Simulation summary

Calculations on La2Cu in Pnnm with DFT-r2SCAN yield a volumetric mass density of 5.908 g/cc, a mean nearest-neighbour (NN) spacing of 2.905 angstrom, a unit-cell parameter a of 6.716 angstrom, a unit cell dimension b of 7.399 angstrom, a c-axis lattice parameter of 3.861 angstrom and an average of the 6 shortest interatomic distances from the Cu site of 2.961 angstrom.
Calculations on Au1 Cu1 Mg1 Pd1 in Pmmm, #47 (at the lattice parameters of MgPtPdAu) with DFT-r2SCAN yield an electron-phonon mass enhancement parameter λ of 0.159 and an electron MFP at room temperature of 28.15 nm.
With rSCAN, we obtain for Mo5 Pt2 W1 in P-4m2, #115 (remark: doubtful) a density of states within about 0.2 eV of the Fermi energy of 1.008 states/eV per atom.
Calculations on Mg2 S1 Se1 in P-4m2, #115 (+1% (100) biaxial strain) with M05 yield a calculated VBM–CBM gap of 5.2 eV.
With Stillinger-Weber (force field), we obtain for Cd1 Hg5 Se3 Te3 in P3m1, #156 an arithmetic mean of the Voigt and Reuss shear moduli of 17.09 GPa, a Hill-averaged Young's modulus of 45.67 GPa, an elastic constant C11 of 70.65 GPa, an elastic constant C12 of 36.31 GPa, an elastic constant C13 of 32.58 GPa and an elastic constant C33 of 73.68 GPa.
Calculations on W4Nb3Mo in Cm (+1.5% biaxial strain in the (001) plane) with DFT-r2SCAN yield a density of states within about 0.2 eV of the Fermi energy of 0.486 states/eV per atom, a strain energy of 8.922 meV atom⁻¹ and an average in-plane stress (tensile positive) of 5.615 GPa.
With DFT-PBEsol, we obtain for Al1 Hf4 N4 in I4/m, #87 (at 8 gigapascals) a mean atomic volume of 12 Å³ per atom.
Calculations on Ru3 Si2 W1 in P4/mmm, #123 with WC yield a density of states within about 0.2 eV of the Fermi energy of 0.378 states/eV per atom.
Calculations on Li1 Na1 S4 Ta2 in P-3m1, #164 (-0.5% (0001) biaxial strain) with LDA+SOC yield a strain energy of 0.588 meV atom⁻¹ and an average in-plane stress (tensile positive) of -1.202 GPa.
With rev-vdW-DF2, we obtain for Rh3Si2 in C2/m a mean atomic volume of 14 Å³ per atom.
With DFT-r2SCAN, we obtain for Ca2Cd3Se4Te in Cm (+1.5% uniaxial strain along [100]) a mean atomic volume of 26 Å³ per atom.
Calculations on Ba6 Ca3 Mg1 Sr2 in Imm2, #44 with DFT-PBEsol yield a bulk modulus B_0 of 12 GPa.
Calculations on O1 Sb2 Sr4 in I4mm, #107 (-2% uniaxial deformation along [001]) with SevenNet-0+D3(BJ) (machine-learned potential) (remark: doubtful) yield a strain energy of 2.290 meV atom⁻¹ and a uniaxial normal stress (compression negative) of -1.245 GPa.
With N12, we obtain for As1 Cd1 P1 Sn1 in I212121, #24 (-1% (100) biaxial strain) a lowest zone-centre optic mode frequency (negative when imaginary) of 51.42 cm⁻¹.
Calculations on Cu3 S1 Se1 Tl1 in C2/m, #12 with DFT-r2SCAN yield a directional harmonic mean hole mass ⟨1/m_h*⟩⁻¹ of 0.551 m_e and a max. Γ phonon freq. (computed cell) of 319.1 cm⁻¹.
Calculations on CdI2-type palladium ditelluride (+1% uniaxial deformation along [11-20]) with DFT-r2SCAN yield a calculated VBM–CBM gap of 0.0 eV. As measured, unstrained PdTe2 (P-3m1) has a band gap of 0 eV (a metal, no gap).
Calculations on Ga1 Lu1 O3 in Imma, #74 (at the lattice parameters of LuAlO3) with HSE06+BSE yield a 589 nm refractive index with excitonic contributions included of 2.048.
Calculations on hcp elemental rhodium in P63/mmc, #194 with PET-OMAD-S (machine-learned potential) yield a mean atomic volume of 13 Å³ per atom. In experiments on Rh (Fm-3m), the volume is 13.75 Å³/atom (diffraction).
With DFT-PBEsol, we obtain for Br2 Cl1 Rb3 in Cmcm, #63 an electron effective mass m* of 0.38 m_e.
Calculations on cubic tin(IV) oxide in Pa-3, #205 (under +2.25% shear between [110] and [001]) with HISS yield a calculated VBM–CBM gap of 4.1 eV. Experiment gives unstrained SnO2 (rutile, P42/mnm) a band gap of 3.8 eV (powder, UV-vis-NIR diffuse reflectance).
Calculations on Al2 Cu3 In1 in P4/mmm, #123 with DFT-PBEsol yield a lowest zone-centre optic mode frequency (negative when imaginary) of 69.56 cm⁻¹.
Calculations on S2 Se4 Zr3 in R3, #146 (-2% uniaxial deformation along [0001]) with rVV10 yield a mean atomic volume of 25 Å³ per atom.
Calculations on Cs2 Li2 O4 Sn1 in C2/m, #12 with SevenNet-l3i5+D3(BJ) (machine-learned potential) yield a lowest zone-centre optic mode frequency (negative when imaginary) of 54.45 cm⁻¹.
With DFT (LDA), we obtain for As3 Be4 Cs1 in P4/mmm, #123 (remark: doubtful: it includes the strain energy of another functional's geometry) a formation energy from the elements of -0.3 eV/atom.
With HISS, we obtain for Nb1 O9 Sn2 Sr3 in P-3m1, #164 (remark: doubtful: the run may have ended in a false, metastable or unconverged electronic or spin state) a density of states within about 0.4 eV of the Fermi energy of 0.169 states/eV per atom.
Calculations on As1 Cu3 S4 in P-43m, #215 with PBEsol+D3 yield a density of states within about 0.2 eV of the Fermi energy of 0.279 states/eV per atom.
Calculations on Mg2 Nb1 Pd3 in P4/mmm, #123 (+1% (100) biaxial strain) with DFT-PBEsol yield a mean atomic volume of 16 Å³ per atom.
With LC-ωPBE, we obtain for anatase-type TaNO (-1.5% (001) biaxial strain) a mean atomic volume of 13 Å³ per atom. As measured, unstrained TaNO (P21/c) has a volume of 10.66 Å³/atom (diffraction).
Calculations on Ba1 F1 Sc1 Si1 in P4/nmm, #129 (+0.75% (100) biaxial strain) with MACE-MPA-0 (machine-learned potential) (remark: without LO-TO splitting) yield a highest phonon wavenumber at q = 0 (without LO–TO splitting) of 289 cm⁻¹.
Calculations on Al3 As3 In1 Sb1 in Pm, #6 with HISS yield a calculated smallest direct gap of 1.761 eV and a directional harmonic mean hole mass ⟨1/m_h*⟩⁻¹ of 0.266 m_e.
With DFT-r2SCAN, we obtain for Au1 Hf1 In1 in F-43m, #216 (ε_biax = +2% in the (001) plane, all other strains zero) a mean nearest-neighbour (NN) spacing of 2.818 angstrom, a d_min(Au–first shell) of 2.818 angstrom and a largest Au–ligand distance in the first coordination shell of 2.818 angstrom.
Calculations on C15 NbCr2 in Fd-3m (-2.4% uniaxial strain along [110]) with DFT-HSE06 yield a calculated VBM–CBM gap of 0.0 eV.